Calculated properties

* HfSnS2Te2 (space group P-3m1, trigonal): rev-vdW-DF2 volume 26.1 Å³ per atom
* 2H-NbS2, initial structure trigonal prismatic 2H: r2SCAN+D3(BJ) volume 19.6 Å³ per atom
* SmAsSe (space group P4/nmm, tetragonal), -2.4% biaxial strain parallel to (001): SevenNet-0 (machine-learned potential) volume 23.1 Å³ per atom
* TaPt2Ni (space group I4/mmm, tetragonal): EAM (force field) (remark: doubtful: it relaxed to a cell whose proportions differ from the given one's by over 8%) volume 14.4 Å³ per atom
* VCoGe2 (space group P4/nmm, tetragonal), +0.5% biaxial strain parallel to (001): r²SCAN volume 13.5 Å³ per atom
* NiAs-type AlP (space group P6_3/mmc, hexagonal), -1.5% biaxial strain parallel to (11-20): r²SCAN volume 15.7 Å³ per atom
* CsInI3 (space group R-3, rhombohedral), -0.75% biaxial strain parallel to (0001): PBEsol volume 43.3 Å³ per atom
* C2H6Cl5SeTa (space group Cmc21), +1% biaxial strain in the (001) plane: rVV10 volume 17.2 Å³ per atom
* CdSnZn2Te4 (space group I-4, tetragonal), +1.5% biaxial strain parallel to (001): HSE06 volume 34.6 Å³ per atom
* Sc2GeO4 (space group Fd-3m, cubic), pressurized to 8 GPa: PBEsol volume 12.3 Å³ per atom
* Ga3Al2P4Sb (space group Imm2, orthorhombic): GFN1-xTB (tight binding) volume 22.9 Å³ per atom
* CTe2 (space group Pbcn, orthorhombic): HSE06+D3 volume 38.7 Å³ per atom
* CoPt6Sn (space group P4/mmm, tetragonal), +1% biaxial strain parallel to (001): PET-OMat-S (machine-learned potential) volume 15.8 Å³ per atom
* In2CaGe (space group Fm-3m, cubic): vdW-DF-C09 volume 25.3 Å³ per atom
* YPt2B2C (space group I4/mmm, tetragonal), under uniaxial strain of -2% in the [001] direction: PBEsol volume 12.5 Å³ per atom
* WMoS6 (space group P3m1, trigonal): r²SCAN volume 27.5 Å³ per atom
* Co2Cu4AgAl (space group Pmm2, orthorhombic): EAM (force field) volume 13.1 Å³ per atom
* NOCl (space group Pnma), at 1 GPa: HSE06+D3 volume 17.7 Å³ per atom
* Y2Si2O7 (space group Fd-3m, cubic), under uniaxial strain of -0.5% in the [110] direction: PET-MAD-S 1.6 (machine-learned potential) volume 10.1 Å³ per atom [measured: unstrained Y2Si2O7 (C2/m): volume 12.91 Å³/atom (100 K, diffraction)]
* InSiGe2C3N (space group Pm): HSE06 volume 12.2 Å³ per atom
* TaMoRu2Ni2Si6 (space group Cm, monoclinic), under uniaxial strain of +2% in the [001] direction: PBEsol volume 14.8 Å³ per atom
* MgScIr4 (space group F-43m, cubic), under uniaxial strain of +0.5% in the [111] direction: r²SCAN volume 16.5 Å³ per atom
* TiW2CrN4 (space group P3m1, trigonal), -3.6% biaxial strain parallel to (0001): r²SCAN volume 9.1 Å³ per atom
* HfZr2Pt4Bi4 (space group Aem2, orthorhombic): r²SCAN volume 24.6 Å³ per atom
* Cd3N2 (space group P-3m1): r2SCAN+D3(BJ)-ATM volume 15.0 Å³ per atom
* Ca2HfS4 (space group Pbam, orthorhombic): PET-OMAD-S (machine-learned potential) volume 21.9 Å³ per atom
* Pt2Ni2Ge3Si (space group Pm): r²SCAN volume 14.6 Å³ per atom
* GdAuAl4Ge2 (space group R-3m): r²SCAN volume 19.9 Å³ per atom
* Sb2Si3S9 (space group P63/m): rev-vdW-DF2 volume 25.6 Å³ per atom
* Cs2PdS2 (space group Cmc2_1, orthorhombic): PET-OMat-S (machine-learned potential) volume 31.0 Å³ per atom
* Sc3CoAg2 (space group Cmmm, orthorhombic): PET-OMat-S (machine-learned potential) volume 18.6 Å³ per atom
* Au2Cu3 (space group I4/mmm): PET-MAD-S 1.6 (machine-learned potential) volume 13.9 Å³ per atom